With r2SCAN meta-GGA, we obtain for tetragonal La3Ti2N6 (I4/mmm) a theoretical VBM–CBM gap of 0.00 eV. Calculations on spinel CdIn2Se4 (Fd-3m) with r2SCAN meta-GGA yield a lowest direct bandgap of the r²SCAN bands used as model input of 0.94 eV. As measured, CdIn2Se4 (α, P-42m) has a smallest direct gap of 1.64 eV (optical absorption). Calculations on L12 Cu3Al (wavelength: 800, thickness: 10) with DFT (PBEsol) yield a minimum plasma energy over polarizations of 8.87 eV, a reflectance (800 nm) of 95 %, a LSPR quality factor −ε′/ε″ (λ = 800 nm) of 7.89, a lightness in CIE L*a*b* colour space of 74, an a* (redness/greenness) of 4 and a CIE 1976 colour parameter b* of -8. With r2SCAN meta-GGA, we obtain for orthorhombic Y2FeN3 (Immm) a net magnetization of 0.00 μ_B/atom. With DFT (PBE), we obtain for Ca2YbGa2H2 (I4/mmm) an average volume per atom of 19.6 Å^3/atom. Calculations on cubic double perovskite Ba2YBiO6 with r²SCAN+rVV10 yield a theoretical VBM–CBM gap of 2.90 eV. With r2SCAN meta-GGA, we obtain for GdHf3H8 (Pm-3m) a maximum zone-center phonon frequency without the nonanalytic correction of 1319 cm-1, a frequency of the lowest-lying optical mode of 111 cm-1 and a frequency ω for in-phase motion of hydrogen and its periodic copies of 1172 cm-1. With Boltzmann equation in PET-MAD (on a structure that the potential relaxed and DFT didn't), we obtain for TiO2-II (temperature: 300) an orientationally averaged κ_ph at room temperature from the BTE with MLIP force constants of 6.60 W/(m·K), a lattice contribution to the thermal conductivity at room temperature, maximum over all directions (Boltzmann transport, machine-learnt potential) of 7.80 W/(m·K), a lattice contribution to the thermal conductivity at room temperature, minimized over direction (Boltzmann equation, ML interatomic potential) of 5.20 W/(m·K), an anisotropy factor κ_lat(max)/κ_lat(min) at room temperature from the BTE with MLIP force constants of 1.52, an average lattice thermal conductivity without isotope scattering at room temperature from the Boltzmann transport equation with a machine-learned interatomic potential of 6.60 W/(m·K) and a mean ratio of phonon linewidth to phonon frequency at room temperature from the Boltzmann equation with MLIP force constants of 3.3 %. As measured, TiO2 (phase not stated) has a thermal conductivity of 9 W/(m K) (approximate value). With r²SCAN+rVV10, from the Fermi surface, we obtain for tetragonal ordered Ta0.5Nb2.5Te2 (P4mm) an average Drude plasma frequency of 4.19 eV. With r2SCAN meta-GGA, we obtain for monoclinic GeNbS4 (Pm) an average volume per atom of 23.5 Å^3/atom. Calculations on orthorhombic MgF2 (Pbcn) with r2SCAN meta-GGA yield a formation energy per atom of -3.83 eV/atom. In the lab, MgF2 (sellaite, P42/mnm) shows a formation enthalpy of -1124.2 kJ/mol (298.15 K). Calculations on orthorhombic Ag2SeO4 (Fddd) with HSE06 hybrid DFT yield an average volume per atom of 15.3 Å^3/atom. When Ag2SeO4 (Fddd) is measured, the volume is 14.60 Å³/atom (diffraction). With r2SCAN meta-GGA, we obtain for orthorhombic Ho2TiO5 (Pnma) a crystallographic density D_x of 7.23 g/cc and an energy relative to the most stable decomposition products of -17 meV per atom. Calculations on PdIn2 (Fm-3m) with r2SCAN meta-GGA yield a formation energy per atom of -0.48 eV/atom. Calculations on rhombohedral SmOBr (R-3m) with r²SCAN+rVV10 yield an average volume per atom of 22.1 Å^3/atom. In experiments on SmOBr (P4/nmm), the volume is 20.50 Å³/atom (diffraction). Calculations on Pd6S (P-31c) with r²SCAN+rVV10 yield an average volume per atom of 15.1 Å^3/atom.